When the (001) monoclinic CoCu5 surface in P2/m (18.5 Å thick layer) is calculated with RPBE, the magnetic moment per atom is 0.2 μB/atom.
When SrCaScRuO6 in R3 is calculated with HSE03, the magnetic moment per atom is 0.3 μB/atom.
We ran WC on a (001)-cut slab of RhCo2 (thickness ≈ 12 Å, indexed as {110} in the underlying cubic cell, Pt substituted for the outermost Co) and found that its magnetic moment per atom is 0.9 μB/atom.
When B2 NiMn in Pm-3m is calculated with GGA-PBEsol, the magnetic moment per atom is 2.2 μB/atom.
We ran GGA-PBEsol on rhombohedral DyLuZn17 in R3m and found that its magnetic moment per atom is 0.2 μB/atom.
When a (110) film of NiAl (about 14 Å thick, with Fe for the outermost Al) is calculated with GGA-PBE, the magnetic moment per atom is 0.5 μB/atom.
When a (001)-cut slab of CoPd (thickness ≈ 9 Å, indexed as {311} in the underlying cubic cell, Ir substituted for the outermost Pd) is calculated with GGA-PBE, the magnetic moment per atom is 1.1 μB/atom.
When monoclinic AgP2VSe6 in C2 is calculated with GGA-PBE, the magnetic moment per atom is 0.2 μB/atom. Measurements on it find a saturation moment per atom of 0.15 μB (isothermal magnetization).